{"formula": "TiSi3C4", "sg": "P3m1", "xc": "SevenNet-0 (machine-learned potential)", "stiffness matrix element C44 [GPa]": 65.35}
{"formula": "epsilon-InSe", "sg": "P-6m2", "xc": "optB88-vdW", "stiffness matrix element C44 [GPa]": 8.51}
{"formula": "WHfN2", "sg": "P-6", "xc": "PET-MAD-S 1.6 (machine-learned potential)", "stiffness matrix element C44 [GPa]": 182.5, "Poisson's ratio (Hill)": 0.262, "longitudinal wave velocity of the polycrystalline aggregate [km/s]": 5.943, "vt (polycrystal) [km/s]": 3.374, "elastic Debye temperature θD [K]": 494.0}
{"formula": "Pt", "sg": "Fm-3m", "experimental value": "C44 76.5 GPa (single crystal, 300 K), Poisson's ratio 0.39 (298 K), longitudinal speed of sound 3.96 km/s (298 K), transverse speed of sound 1.67 km/s (298 K), Debye temperature 240 K (calorimetric, low-temperature limit)", "xc": "PBE", "stiffness matrix element C44 [GPa]": 63.34, "Poisson's ratio (Hill)": 0.398, "longitudinal wave velocity of the polycrystalline aggregate [km/s]": 3.940, "vt (polycrystal) [km/s]": 1.620, "elastic Debye temperature θD [K]": 218.4}
{"formula": "CrAu2ScO4", "sg": "P-3m1", "xc": "MACE-MPA-0 (machine-learned potential)", "stiffness matrix element C44 [GPa]": 30.25, "Poisson's ratio (Hill)": 0.340, "longitudinal wave velocity of the polycrystalline aggregate [km/s]": 4.711, "vt (polycrystal) [km/s]": 2.322, "elastic Debye temperature θD [K]": 326.7}
{"formula": "Mg2HgSTe2", "sg": "P3m1", "xc": "PET-OMat-S (machine-learned potential)", "stiffness matrix element C44 [GPa]": 13.51, "Poisson's ratio (Hill)": 0.334, "longitudinal wave velocity of the polycrystalline aggregate [km/s]": 3.481, "vt (polycrystal) [km/s]": 1.737, "elastic Debye temperature θD [K]": 184.3}
{"formula": "Ta", "sg": "Im-3m", "experimental value": "C44 82.6 GPa (cubic, single crystal, 298 K)", "xc": "PBE", "stiffness matrix element C44 [GPa]": 78.94}
{"formula": "CaCuGaP2", "sg": "I-4m2", "xc": "PET-OMat-S (machine-learned potential)", "stiffness matrix element C44 [GPa]": 3.53}
{"formula": "delta-WN", "sg": "P-6m2", "xc": "PET-OMat-S (machine-learned potential)", "stiffness matrix element C44 [GPa]": 87.30, "Poisson's ratio (Hill)": 0.337, "longitudinal wave velocity of the polycrystalline aggregate [km/s]": 5.922, "vt (polycrystal) [km/s]": 2.938, "elastic Debye temperature θD [K]": 450.2}
{"formula": "Sc2In2GaN5", "sg": "R3m", "xc": "PET-OMat-S+D3(BJ) (machine-learned potential)", "stiffness matrix element C44 [GPa]": 88.10, "Poisson's ratio (Hill)": 0.278, "longitudinal wave velocity of the polycrystalline aggregate [km/s]": 6.930, "vt (polycrystal) [km/s]": 3.844, "elastic Debye temperature θD [K]": 565.0}
{"formula": "Ga2In2NAs3", "sg": "R3m", "xc": "PET-OMat-S (machine-learned potential)", "stiffness matrix element C44 [GPa]": 28.35, "Poisson's ratio (Hill)": 0.279, "calculated Vickers hardness (empirical relation) [GPa]": 4.903, "longitudinal wave velocity of the polycrystalline aggregate [km/s]": 4.404, "vt (polycrystal) [km/s]": 2.439, "elastic Debye temperature θD [K]": 284.0}
{"formula": "SnZnO3", "sg": "R32", "xc": "SevenNet-l3i5 (machine-learned potential)", "stiffness matrix element C44 [GPa]": 45.07, "Poisson's ratio (Hill)": 0.355, "longitudinal wave velocity of the polycrystalline aggregate [km/s]": 5.777, "vt (polycrystal) [km/s]": 2.742, "elastic Debye temperature θD [K]": 402.1}
{"formula": "Cs2GeBrI5", "sg": "I4mm", "xc": "LDA", "stiffness matrix element C44 [GPa]": 10.68}
{"formula": "AlGa2Sb3", "sg": "P3m1", "xc": "PBE", "stiffness matrix element C44 [GPa]": 23.01}
{"formula": "Mg6Se5Te", "sg": "P3m1", "xc": "SevenNet-0 (machine-learned potential)", "stiffness matrix element C44 [GPa]": 14.78, "Poisson's ratio (Hill)": 0.326, "longitudinal wave velocity of the polycrystalline aggregate [km/s]": 4.460, "vt (polycrystal) [km/s]": 2.266, "elastic Debye temperature θD [K]": 248.7}
{"formula": "ZnHgS2", "sg": "P3m1", "xc": "Stillinger-Weber (force field)", "stiffness matrix element C44 [GPa]": 22.91, "Poisson's ratio (Hill)": 0.354, "longitudinal wave velocity of the polycrystalline aggregate [km/s]": 4.498, "vt (polycrystal) [km/s]": 2.139, "elastic Debye temperature θD [K]": 254.4}
{"formula": "TaHfC2", "sg": "P4/mmm", "case": "lattice parameters set to TiTaC2 values", "xc": "SevenNet-l3i5 (machine-learned potential)", "stiffness matrix element C44 [GPa]": 155.2, "Poisson's ratio (Hill)": 0.283, "longitudinal wave velocity of the polycrystalline aggregate [km/s]": 6.878, "vt (polycrystal) [km/s]": 3.782, "elastic Debye temperature θD [K]": 568.5}
{"formula": "TiTaWCo9", "sg": "P4mm", "xc": "EAM (force field)", "stiffness matrix element C44 [GPa]": 107.3}
{"formula": "BiLiO3", "sg": "R-3c", "xc": "MACE-MPA-0+D3(BJ) (machine-learned potential)", "stiffness matrix element C44 [GPa]": 55.13}
{"formula": "Sn4Ge2Se3Te3", "sg": "P3m1", "xc": "PET-OMat-S (machine-learned potential)", "stiffness matrix element C44 [GPa]": 20.81, "Poisson's ratio (Hill)": 0.269, "longitudinal wave velocity of the polycrystalline aggregate [km/s]": 2.962, "vt (polycrystal) [km/s]": 1.665, "elastic Debye temperature θD [K]": 179.3}
{"formula": "rock-salt SnSb", "sg": "Fm-3m", "experimental value": "SnSb (rhombohedral, incommensurately modulated superlattice, R-3m): Debye temperature 208 K (calorimetric, specific heat)", "xc": "AM05", "stiffness matrix element C44 [GPa]": 16.93, "Poisson's ratio (Hill)": 0.287, "longitudinal wave velocity of the polycrystalline aggregate [km/s]": 3.767, "vt (polycrystal) [km/s]": 2.059, "elastic Debye temperature θD [K]": 223.5}
{"formula": "SnHfSi2O8", "sg": "I-4m2", "xc": "MACE-MPA-0 (machine-learned potential)", "stiffness matrix element C44 [GPa]": 85.28}
{"formula": "Zn2GeTe3", "sg": "P3m1", "xc": "LDA", "stiffness matrix element C44 [GPa]": -117.7}
{"formula": "Cd2Pt", "sg": "Fm-3m", "xc": "PBE", "stiffness matrix element C44 [GPa]": 15.45, "Poisson's ratio (Hill)": 0.412, "longitudinal wave velocity of the polycrystalline aggregate [km/s]": 3.117, "vt (polycrystal) [km/s]": 1.204, "elastic Debye temperature θD [K]": 144.5}